Simulation summary

formula	symmetry	system	method	volume per atom [Å³/atom]	experimental value
ordered Ta4Al0.5Ga0.5Ge	#89	-	MS-B86bl	17	-
cubic O2Zr	-	-	r2SCAN meta-GGA	11	volume = 10.99 Å³/atom (diffraction)
A15 Nb3Ge	Pm-3n	-0.75% uniaxial strain along [110]	SevenNet-l3i5 (machine-learned potential)	17	unstrained Nb3Ge (Pm-3n): volume = 17.25 Å³/atom (diffraction)
BiCInOY6	#216	-	HSE06 hybrid DFT	23	-
Na3VO8	I-42m	-	r²SCAN+D3(BJ)	11	-
Hg7S5Se2	#160	-	Stillinger-Weber (force field)	26	-
ScIn3O6	P-6m2	-	SCAN+rVV10	13	-
CdIn2Se4	I4/m	-	HSE06 hybrid DFT	30	-